crystal & space group & case & theory & remark & result & observed \\
\hline
tetragonal PtCu2 & I4/mmm & (001)-oriented surface, film thickness 14.7 Å & DFT (PBEsol) & - & electronic density of states near the Fermi level (within about 0.2 eV) 0.403 states/eV per atom & - \\
rhombohedral Ce2TeI2 & R-3m & 2D slab, 1L & PBE+D3(BJ) & - & E_form -1.40 eV per atom & - \\
monoclinic ordered Mg0.25Zn0.75O & Cm & - & MACE-MPA-0 (machine-learned potential) & - & E_form -1.87 eV per atom & - \\
4H-cadmium iodide & - & Se atom occupying an I lattice site (site 1 of 2), 1 of 16 replaced & MACE-MPA-0+D3(BJ) (machine-learned potential) & - & energy of substitution 1.31 eV & - \\
tetragonal Ni3Fe & I4/mmm & (100)-oriented surface, film thickness 7.1 Å & DFT-LDA & - & electronic density of states near the Fermi level (within about 0.2 eV) 1.139 states/eV per atom; degree of spin polarisation around EF -62.40 %; largest on-site spin moment 3.002 Bohr magnetons & - \\
zinc-blende gallium phosphide & F-43m & neutral antisite Ga on the P sublattice, calculated in a cell of 32 atoms & DFT (r2SCAN) & doubtful: the moment doesn't fit the electron count, so bands are partly filled on this k-mesh & theoretical width of the largest electronic gap close to EF 1.168 eV; theoretical energy gap between occupied and unoccupied states 0.000 eV & GaP (F-43m): band gap 2.24 eV (p-type) \\
wurtzite magnesium oxide & - & (11-20)-oriented surface, film thickness 9.9 Å & HSE06@PBE & - & theoretical smallest direct gap 4.739 eV & bulk MgO (rock-salt, Fm-3m): band gap 7.8 eV (approximate) \\
zirconia & - & (100) thin film, with a thickness of about 9 Å & DFT (PBEsol) & - & length of lattice vector a 3.587 angstrom; b-axis length 5.176 angstrom; nearest-neighbor distance averaged over all atoms 2.056 angstrom; vertical height h between the lowest and highest atoms 7.307 angstrom & - \\
zinc-blende Si0.5Ge0.5 & - & (110)-oriented surface, 15.7 Å film with H-terminated surfaces & rSCAN & - & IP 4.62 eV & - \\
L21 Ni2MnIn & - & - & DFT (PBE) & - & magnetic moment 1.03 μB/atom & saturation moment per atom 1.1 μB (powder, ground-state spontaneous magnetisation) \\
L10 iron platinum & - & (101)-oriented surface, film thickness 6.5 Å & DFT (PBEsol) & - & vacuum work function 5.14 eV & - \\
trigonal ordered AlSe0.75S0.25 & P3m1 & - & r²SCAN+D3(BJ) & - & theoretical width of the largest electronic gap close to EF 1.525 eV; theoretical energy gap between occupied and unoccupied states 1.525 eV & - \\